{"compound": "TlAs", "space_group": "F-43m", "method": "r²SCAN", "atomic volume [Å³ per atom]": 30.8}
{"compound": "Cs2CaOsH6", "space_group": "Fm-3m", "method": "r²SCAN+rVV10", "atomic volume [Å³ per atom]": 14.9}
{"compound": "Nb2OCl7", "space_group": "Cm", "method": "r²SCAN+D4", "atomic volume [Å³ per atom]": 26.1}
{"compound": "HfOCl2", "space_group": "Immm", "method": "r²SCAN+rVV10", "atomic volume [Å³ per atom]": 21.5}
{"compound": "CuCd2InSe4", "space_group": "I-42m", "method": "r²SCAN+rVV10", "atomic volume [Å³ per atom]": 26.2}
{"compound": "PtSnTe", "space_group": "Pca21", "method": "r²SCAN", "atomic volume [Å³ per atom]": 23.4}
{"compound": "MgPdAs", "space_group": "Pnma", "method": "r²SCAN", "atomic volume [Å³ per atom]": 17.2}
{"compound": "HfFeSi", "space_group": "Pnma", "method": "PBEsol", "atomic volume [Å³ per atom]": 14.1}
{"compound": "PbO", "space_group": "C2/c", "method": "r²SCAN+rVV10", "atomic volume [Å³ per atom]": 19.1, "measured": "PbO (P4/nmm): volume 19.63 Å³/atom (78 K, diffraction)"}
{"compound": "LuZn2", "space_group": "Imma", "method": "r²SCAN", "atomic volume [Å³ per atom]": 18.5}
{"compound": "Mg2RhSb", "space_group": "Fm-3m", "method": "r²SCAN", "atomic volume [Å³ per atom]": 18.3}
{"compound": "ZnBe4S5", "space_group": "Imm2", "method": "HSE06", "atomic volume [Å³ per atom]": 15.3}
{"compound": "Mg2NiPd", "space_group": "Fm-3m", "method": "PBEsol", "atomic volume [Å³ per atom]": 14.6}
{"compound": "NaPbSn", "space_group": "P-6m2", "method": "r²SCAN", "atomic volume [Å³ per atom]": 28.1}
{"compound": "NaB5C", "space_group": "Pnma", "method": "r²SCAN+rVV10", "atomic volume [Å³ per atom]": 9.5}
{"compound": "NdSbO4", "space_group": "P21/c", "method": "r²SCAN", "atomic volume [Å³ per atom]": 13.3}
{"compound": "hexagonal YGaO3", "space_group": "P63cm", "method": "r²SCAN", "atomic volume [Å³ per atom]": 12.3}
{"compound": "NaLiMg2As2", "space_group": "P63mc", "method": "r²SCAN+rVV10", "atomic volume [Å³ per atom]": 20.4}
{"compound": "LiLaBeSi", "space_group": "R3m", "method": "r²SCAN", "atomic volume [Å³ per atom]": 18.9}
{"compound": "NaB2F7", "space_group": "P1", "method": "r²SCAN+rVV10", "atomic volume [Å³ per atom]": 11.8}
{"compound": "Na4Tl15Te20", "space_group": "I4", "method": "r²SCAN", "atomic volume [Å³ per atom]": 34.0}
{"compound": "ordered MgCuGe0.5Si0.5", "space_group": "P4/nmm", "method": "r²SCAN", "atomic volume [Å³ per atom]": 15.9}
{"compound": "Ti3O5", "space_group": "C2/m", "method": "r²SCAN+rVV10", "atomic volume [Å³ per atom]": 10.6, "measured": "Ti3O5 (Cmcm): volume 10.77 Å³/atom (diffraction)"}
{"compound": "SrNi2Be3Al6", "space_group": "P6/mmm", "method": "PBE", "atomic volume [Å³ per atom]": 15.4}